Simulation summary

- B1 ScS: DFT (r2SCAN) formation enthalpy -2.11 eV/atom; vs experiment: formation enthalpy = -413 kJ/mol, or -2.14 eV/atom (powder, 298 K, mass-loss Knudsen effusion)
- hexagonal YPtAl (space group P6̄2m): DFT (r2SCAN) formation enthalpy -1.21 eV/atom
- monoclinic Li₂Zr₅Se₈ (space group C2/m): DFT (r2SCAN) formation enthalpy -1.51 eV/atom
- tetragonal BaTl₂In₂ (space group I4/mmm): DFT (r2SCAN) formation enthalpy -0.41 eV/atom
- RaBaCu4As4 (space group C2/m): DFT (r2SCAN) formation enthalpy -0.58 eV/atom
- ScCoSn (space group P63/mmc): DFT (r2SCAN) formation enthalpy -0.41 eV/atom
- HfZr (space group Pnma): DFT (r2SCAN) formation enthalpy 0.01 eV/atom
- orthorhombic Na₂RhH₃ (space group Immm): DFT (r2SCAN) formation enthalpy -0.29 eV/atom
- hexagonal InTaS₂ (space group P6̄m2): DFT (r2SCAN) formation enthalpy -0.97 eV/atom
- hexagonal Sc₂Zr₃Sb₃ (space group P6₃/mcm): DFT-PBEsol formation enthalpy -0.79 eV/atom
- orthorhombic Cs₂PdI₄Br₂ (space group Imm2): r2SCAN+rVV10 formation enthalpy -1.02 eV/atom
- tetragonal CsBrF₂ (space group P4/mmm): DFT (r2SCAN) formation enthalpy -1.87 eV/atom
- monoclinic InTeBr (space group P2₁/c): r2SCAN+rVV10 formation enthalpy -0.69 eV/atom
- tetragonal In₂Pb₄Sn (space group I4/mmm): r2SCAN+rVV10 formation enthalpy 0.02 eV/atom
- hexagonal CdB₂₁N₂₁ (space group P6̄): r2SCAN+D4 formation enthalpy -1.33 eV/atom
- tetragonal V₂RhAl₂ (space group I4/mmm): DFT (r2SCAN) formation enthalpy -0.59 eV/atom